{"compound": "CaH₂O₂", "space_group": "P-3m1", "system": "+1.5% biaxial strain in the (0001) plane, other dimensions held", "method": "PBE0", "calculated min. direct gap [eV]": 6.602}
{"compound": "AlB₇P₈", "space_group": "Pmm2", "system": "at 2 GPa", "method": "DFT-LDA", "remark": "doubtful: the gap is so narrow that the bands may be crossed or inverted", "calculated min. direct gap [eV]": 0.414}
{"compound": "Hf₂O₈SiTi", "space_group": "I-4m2", "method": "GW (G0W0@PBE)", "calculated min. direct gap [eV]": 6.138}
{"compound": "calcium cyanamide (CaCN₂)", "space_group": "R-3m", "method": "HSE06@PBE", "calculated min. direct gap [eV]": 5.531}
{"compound": "lead sulfide (PbS)", "space_group": "P6₃mc", "method": "HSE06 hybrid DFT", "calculated min. direct gap [eV]": 0.793, "measured": "PbS (rocksalt, Fm-3m): smallest direct gap = 0.41 eV (300 K, direct)"}
{"compound": "MgSSeZn", "space_group": "Pmm2", "system": "-1% uniaxial strain along [001]", "method": "r2SCANh", "calculated min. direct gap [eV]": 3.163}
{"compound": "Al₄BN₆Y", "space_group": "P3m1", "method": "rSCAN", "calculated min. direct gap [eV]": 2.895}
{"compound": "Be₄HgSSe₄", "space_group": "Imm2", "method": "r2SCAN+SOC", "calculated min. direct gap [eV]": 2.019}
{"compound": "AlGaN₂", "space_group": "P3m1", "system": "-2.4% biaxial strain in the (11-20) plane, other dimensions held", "method": "GW (G0W0@PBE)", "calculated min. direct gap [eV]": 4.264}
{"compound": "cubic sodium tantalate", "space_group": "Pm-3m", "system": "+3% biaxial strain in the (001) plane", "method": "DFT-LDA", "calculated min. direct gap [eV]": 2.795, "measured": "unstrained NaTaO3 (orthorhombic perovskite, Pnma): band gap = 4.0 eV"}
{"compound": "BaO₆PbZr₂", "space_group": "I4mm", "method": "AM05", "calculated min. direct gap [eV]": 3.244}
{"compound": "HfS₂Se₂Sn", "system": "sheet, +1.5% biaxial strain in its plane", "method": "HSE06 hybrid DFT", "remark": "doubtful: the gap is so narrow that the bands may be crossed or inverted", "calculated min. direct gap [eV]": 0.855}
{"compound": "Cs2S3", "space_group": "Cmc21", "method": "DFT-LDA", "calculated min. direct gap [eV]": 1.294}
{"compound": "AlBP2", "space_group": "P3m1", "system": "on the lattice of GaBP2", "method": "HSE06 hybrid DFT", "calculated min. direct gap [eV]": 2.083}
{"compound": "cubic tungsten trioxide", "system": "-1.2% uniaxial strain along [111]", "method": "GW (G0W0@PBEsol)", "calculated min. direct gap [eV]": 2.240, "measured": "unstrained WO3 (P21/c): smallest direct gap = 3.5 eV (direct optical gap, photoelectrochemical)"}
{"compound": "Al₂Ga₄P₃Sb₃", "space_group": "P-4m2", "system": "+2.4% uniaxial strain along [110], other dimensions held", "method": "HSE06@PBE", "calculated min. direct gap [eV]": 0.740}
{"compound": "PdPtSe₄", "space_group": "P2₁/c", "method": "HSE06@PBE", "calculated min. direct gap [eV]": 1.281}
{"compound": "Cs2PdI2F4", "space_group": "C2/m", "system": "-1.2% biaxial strain in the (010) plane", "method": "GLLB-SC", "calculated min. direct gap [eV]": 1.558}
{"compound": "cubic strontium titanate", "space_group": "Pm-3m", "method": "DFT (PBE)", "calculated min. direct gap [eV]": 2.208, "measured": "smallest direct gap = 3.75 eV (cubic perovskite, Γ-Γ)"}
{"compound": "MgO₂Sn", "space_group": "P2₁/m", "system": "-1.5% biaxial strain in the (001) plane, other dimensions held", "method": "PBE0@PBE", "calculated min. direct gap [eV]": 3.754}
{"compound": "PbSn2Se3", "space_group": "P-3m1", "method": "HSE06 hybrid DFT", "calculated min. direct gap [eV]": 0.155}
{"compound": "In2GaAlO6", "space_group": "P-6m2", "system": "+2% biaxial strain in the (11-20) plane", "method": "WC", "calculated min. direct gap [eV]": 1.907}
{"compound": "MoS₄W", "space_group": "Pm", "system": "-0.5% biaxial strain in the (001) plane", "method": "PBE+D3(BJ)", "calculated min. direct gap [eV]": 1.567, "measured": "unstrained MoS4W (alloy, P63/mmc): smallest direct gap = 1.85 eV (photoluminescence)"}
{"compound": "Mo₄S₅SeTe₂", "space_group": "Cm", "system": "+1.5% biaxial strain in the (100) plane, other dimensions held", "method": "DFT (PBE)", "calculated min. direct gap [eV]": 0.544}